First-principles data

crystal	symmetry	system	theory	result	experimental value
trigonal SrZn₂As₂	P3̄m1, no. 164	element: Sr	r²SCAN, harmonic	RMS displacement of Sr along one axis at 298 K (r2SCAN) 0.094 Å	-
tetragonal La₆CuZn	P4/mmm, no. 123	-	r²SCAN	density 6.29 g/cm^3; formation energy ΔEcp relative to the most competing phases 3 meV per atom; cohesive energy of the solid 3.75 eV atom⁻¹; electronic density of states at the Fermi level N(EF) 0.92 per eV per atom	-
rhombohedral lithium fluoride	R3m, no. 160	-	r²SCAN	density 2.19 g/cm^3; formation energy ΔEcp relative to the most competing phases 33 meV per atom; cohesive energy of the solid 4.37 eV atom⁻¹	LiF (Fm-3m): cohesive energy = 4.4 eV per atom (298 K, enthalpy of atomization at 25 C); LiF (rock-salt, Fm-3m): density = 2.6 g/cm³
LBO (lithium triborate)	-	-	r²SCAN	volume per atom 8.9 Å³ per atom	volume = 9.11 Å³/atom (198 K, diffraction)
ThHfN2F2	P21	-	HSE	calculated band gap Eg 3.84 eV	-
Sc2RuIr	Fm-3m	-	anisotropic Eliashberg theory in r²SCAN	anisotropic Eliashberg Tc (r2SCAN) 0.0 K	-
orthorhombic calcium hafnium sulfide	Pnma, no. 62	-	r²SCAN+rVV10	density 4.91 g/cm^3; formation energy ΔEcp relative to the most competing phases 29 meV per atom; cohesive energy of the solid 5.68 eV atom⁻¹	-
Th2SnPo	R-3m	-	anisotropic Eliashberg theory in PBEsol	anisotropic Eliashberg Tc 0.0 K	-